{"formula": "cubic O3PbZr", "xc": "DFT-HSE06", "calculated band gap [eV]": 3.5}
{"formula": "InGa2SbAs2", "sg": "P3m1", "xc": "r²SCANh", "calculated band gap [eV]": 0.2}
{"formula": "Zn2SSe", "sg": "P-4m2", "xc": "HSE06@PBE", "calculated band gap [eV]": 2.5}
{"formula": "GaInO3", "sg": "R3c", "case": "+3% biaxial strain in the (0001) plane, other dimensions held", "xc": "HSE06@PBE", "calculated band gap [eV]": 2.4, "experimental value": "unstrained GaInO3 (β-Ga2O3 type, C2/m): band gap = 3.3 eV (approximate)"}
{"formula": "CdS2Se2Zn3", "sg": "P3m1, no. 156", "case": "ε_biax = -1.2% in the (0001) plane", "xc": "HSE06@PBE", "calculated band gap [eV]": 1.5}
{"formula": "FePd", "sg": "R-3m, no. 166", "xc": "revTPSS", "calculated band gap [eV]": 0.0}
{"formula": "ordered In1.5Al0.5O3", "sg": "R3, no. 146", "case": "ε_biax = +1.6% in the (0001) plane, all other strains zero", "xc": "HSE06@PBE", "calculated band gap [eV]": 2.8}
{"formula": "Al2As4Ga3InP2", "sg": "P1, no. 1", "case": "-1% axial strain in the [100] direction", "xc": "DFT-r2SCAN", "calculated band gap [eV]": 1.5}
{"formula": "FeMnO6Sb2", "sg": "R3, no. 146", "case": "+2% axial strain in the [0001] direction", "xc": "DFT-PBEsol", "calculated band gap [eV]": 0.0}
{"formula": "In3GaP4", "sg": "P-43m", "case": "-3% biaxial strain in the (001) plane", "xc": "PW91", "calculated band gap [eV]": 0.9, "experimental value": "In0.75Ga0.25P (P63mc): band gap = 1.6 eV (nanostructure, 10 K, photoluminescence assigned to band-to-band emission)"}
{"formula": "MgO8Sc4Zn", "sg": "F-43m, no. 216", "xc": "PBE0", "calculated band gap [eV]": 6.1}
{"formula": "InGaS3", "sg": "C2/m", "case": "+1% biaxial strain in the (001) plane", "xc": "DFT-PBEsol", "calculated band gap [eV]": 0.6, "experimental value": "unstrained InGaS3 (P61): band gap = 2.73 eV (imaging spectroscopic ellipsometry)"}